Calculated properties

crystal  space group  case  expt.  functional  volume per atom [Å³/atom]
ordered Ba<sub>0.5</sub>Sr<sub>0.5</sub>PbO<sub>3</sub>  P4/mmm  -  -  r²SCAN  15.5
AgTlTe2  I-4m2  -  volume 29.23 Å³/atom (diffraction)  SevenNet-l3i5 (machine-learned potential)  30.4
calcite-type VBO3  R-3c  -  volume 8.64 Å³/atom (diffraction)  PBE  9.1
PbSiGe<sub>2</sub>  P3m1  -  -  SevenNet-0 (machine-learned potential)  27.7
ordered Ga<sub>0.875</sub>Al<sub>0.125</sub>P  P3m1  -  -  PET-OMat-S (machine-learned potential)  20.9
WTiO<sub>4</sub>  Cmmm  -3% uniaxial strain parallel to [100]  -  PET-OMAD-S (machine-learned potential)  10.5
CrVS<sub>4</sub>  P2/m  (001) plane strained biaxially by +1%  -  PBE+D3(BJ)  16.3
RhCuAl<sub>4</sub>  P4/mmm  -  -  PBE  16.8
Pb2CuCdO4  P4/mmm  -  -  r²SCAN  16.4
Ga<sub>2</sub>InN<sub>3</sub>  R3  -0.8% uniaxial strain parallel to [0001]  -  r²SCAN  12.7
Mo<sub>3</sub>Ru<sub>6</sub>Ni  P3m1  +1% uniaxial strain parallel to [1-100]  -  PET-OMat-S (machine-learned potential)  14.2
PtCu6  R-3m  -3% biaxial strain in the (0001) plane  -  PBEsol  11.7
MgZn5P4  P-42m  -  -  PET-OMat-S (machine-learned potential)  19.2
Mn<sub>2</sub>PtNi<sub>5</sub>  P4/mmm  -1% uniaxial strain parallel to [100]  -  PBEsol  11.4
FePt<sub>2</sub>Ni  Pmmm  -2.4% uniaxial strain parallel to [001]  -  EAM (force field)  12.7
Ga<sub>2</sub>NP  P3m1  -  -  r²SCAN+D3(BJ)-ATM  14.7
Ba<sub>2</sub>TiSnO<sub>6</sub>  P4/mmm  (001) plane strained biaxially by +0.75%  -  LDA  13.2
InScAl<sub>2</sub>O<sub>6</sub>  P2<sub>1</sub>/c  (001) plane strained biaxially by -1%  -  PET-MAD-S 1.6 (machine-learned potential)  10.7
L12 LaSn3  Pm-3m  -  volume 27.34 Å³/atom (diffraction)  r²SCAN  27.5
RbGeBr<sub>2</sub>I  P4/mmm  under 4 GPa pressure  -  PBE  32.1
MgZn4O5  R3m  -  -  PBEsol  11.8
Zr<sub>2</sub>V<sub>3</sub>W<sub>4</sub>Mo  Cmm2  +2% uniaxial strain parallel to [010]  -  MACE-MPA-0 (machine-learned potential)  16.6
TiGe  F-43m  -  -  PET-OMat-S (machine-learned potential)  25.0
Li<sub>2</sub>MnCoAs<sub>2</sub>  P-4m2  -  -  MACE-MPA-0 (machine-learned potential)  15.0